Compound	Symmetry	System	Theory	Remark	Result	experiment
La2C2N4O	C2/c	-	MACE-MPA-0 (machine-learned potential)	-	volume 14 Å³ per atom	volume = 13.86 Å³/atom (diffraction)
GaAlPAs	Pmm2	+1.5% biaxial strain in the (100) plane	PBEsol	-	lattice constant a 3.900 Å; lattice constant b 3.993 Å; lattice constant c 5.639 Å; density 3.831 g/cm³; mean distance to the nearest neighbour 2.407 Å; shortest distance from Ga to its first shell of neighbours 2.388 Å	-
Pd₂Au₃In₂	C2/m	-	HSE06	without LO-TO splitting	top optical phonon 162 cm⁻¹	-
MgVBr6	R-3	-	OFR2	-	net moment 0.1 μB per atom	-